First-principles data

crystal, symmetry, case, functional, result, observed
zincblende zinc sulphide, -, -, r²SCAN, CBM effective mass 0.20 m_e, "electron mass 0.34 m_e (zincblende, average mass at zone centre)"
MoNbReW, F4̄3m, -, r2SCAN with spin-orbit coupling, average band spin splitting at the Fermi energy calculated with r2SCAN 23 meV, -
wolframite-type magnesium tungstate, -, -, rev-vdW-DF2, formation energy per atom -2.60 eV per atom, formation enthalpy -345.2 kcal/mol (298 K)
Ac₃Bi₂Sb₃Zr, P6₃/mcm, -, r2SCAN+rVV10, "ħω_p (max) 4.80 eV; ωp,max/ωp,mid 3.1", -
KCl, P63/mmc, -, r²SCAN, V/N 38.6 Å³ per atom, KCl (Fm-3m): volume 31.15 Å³/atom (diffraction)
Na₂SSe₂Ti, Imm2, -, G0W0 with the Bethe-Salpeter equation (from r2SCAN), lowest zero-momentum exciton energy EX (G0W0/BSE) 2.08 eV; calculated binding energy of the exciton associated with the optical gap 0.55 eV, -
cubic antiperovskite BrORb₃, -, -, r2SCAN+rVV10, calculated Kane parameter Ep for the transition across the lowest direct bandgap 0.41 eV; calculated absorption onset offset E_onset − Eg 0.19 eV, -
AuSr, Pm3̄m, "wavelength: 633, thickness: 10", GGA-PBEsol, color coordinate b* 6; C*ab 16; solar absorptance of a flat surface 40 %; light transmittance τv of a layer of thickness 10 nm under daylight illumination 61 %; hyperbolic window width ΔE 0.00 eV; reflectance contrast between polarisations at 633 nm 0 points, -